DFT results

With MACE-MPA-0 (machine-learned potential), we obtain for Ga₂AsBi (P-4m2) a mean atomic volume of 28.2 Å^3/atom.
Calculations on beta-germanium nitride (P6₃/m) with MACE-MPA-0 (machine-learned potential) yield a mean atomic volume of 12.7 Å^3/atom.
Calculations on CdHgSe2 (P-4m2) (-4.5% biaxial strain in the (001) plane) with Stillinger-Weber (force field) yield a mean atomic volume of 26.6 Å^3/atom.
Calculations on cubic tin monophosphide with PET-OMat-S (machine-learned potential) yield a mean atomic volume of 21.9 Å^3/atom.
Calculations on ZrTiO4 (P21) (-3% uniaxial strain along [010]) with PET-OMat-S (machine-learned potential) yield a mean atomic volume of 10.9 Å^3/atom.
Calculations on zinc-blende cobalt mononitride with LDA yield a mean atomic volume of 9.1 Å^3/atom.
With MACE-MPA-0 (machine-learned potential), we obtain for hafnium monosilicide (Cmcm) (remark: doubtful: it relaxed to a cell whose proportions differ from the given one's by over 8%) a mean atomic volume of 19.4 Å^3/atom. In experiments on HfSi (Pnma), the volume is 16.97 Å³/atom (diffraction).
Calculations on CdSbAlS₄ (I-4) (P = 1.5 GPa) with PBEsol yield a mean atomic volume of 23.4 Å^3/atom.
With PBEsol, we obtain for WReO₆ (P4/mmm) a mean atomic volume of 13.4 Å^3/atom.
With PW91, we obtain for Pd2PtCo3O6 (C2/m) a mean atomic volume of 10.5 Å^3/atom.
With PBEsol, we obtain for W₂NbMoGe₂Si₆ (Pm) ((001)-plane biaxial strain: +2%) a mean atomic volume of 14.4 Å^3/atom.
Calculations on AsGa₂Al₅N₈ (P-42m) with PBE yield a mean atomic volume of 11.5 Å^3/atom.